Computed values

Task: estimate the DFT (PBEsol) result for CdS4Zn3 in No. 156 (under biaxial strain of +1% in the (0001) plane).
Answer: (0001) out-of-plane strain -0.680 %

Q: What does MACE-MPA-0+D3(BJ) (machine-learned potential) give for Cs2Zn3N2Se in P6/mmm?
A: The frequency of the lowest Γ-point optical mode (negative values denote imaginary frequencies) is -98.80 1/cm.

Task: estimate the DFT (r2SCAN) result for MgO4Sn3 in No. 25.
Answer: directional harmonic mean hole mass ⟨1/m_h*⟩⁻¹ 0.588 m0

Task: estimate the DFT (r2SCAN) result for Br2MoN2Nb in No. 187.
Answer: near-Fermi-level density of states (DOS, window half-width ≈ 0.2 eV) 0.777 states/eV per atom

Task: estimate the MACE-MPA-0 (machine-learned potential) result for BaKNbO6Sn in No. 216.
Answer: v_L (polycrystal) 6.685 km s⁻¹, polycrystalline transverse sound velocity 3.932 km s⁻¹ and Debye temperature from elastic wave velocities 538.6 K

Q: What does DFT (PBEsol) give for YSc2Ga2N5 in R-3m?
A: The CBM effective mass is 0.39 m0.

Q: What does DFT (LDA) give for BaO6SrTe2 in No. 6 (under biaxial strain of +3% in the (001) plane)?
A: The calculated electronic band gap is 2.3 eV.

Q: What does DFT (LDA) give for glaserite-type K3NaSe2O8 in P-3m1 (+3% uniaxial strain along [1-100], other dimensions held)?
A: The CBM effective mass is 0.53 m0.

Task: estimate the hybrid DFT (HSE06) result for rock-salt SrTe in Fm-3m.
Answer: calculated electronic band gap 2.4 eV
As measured, SrTe (Fm-3m) has a smallest direct gap of 3.6 eV (optical spectroscopy).

Q: What does HSE06+D3(BJ) give for an isolated sheet of GaInSe2 (uniaxially strained in-plane by +1.6%, normal to a shortest lattice vector, remaining dimensions unchanged) (remark: doubtful: the step to a band edge, which was taken from another method's bands, may not hold here)?
A: The calculated electronic band gap is 2.1 eV.

Q: What does PET-OMat-S (machine-learned potential) give for matlockite-type BaClF?
A: The frequency of the lowest Γ-point optical mode (negative values denote imaginary frequencies) is 76.97 1/cm.

Q: What does SevenNet-0 (machine-learned potential) give for AlIn5P6 in No. 8?
A: The Debye temperature from elastic wave velocities is 294.6 K.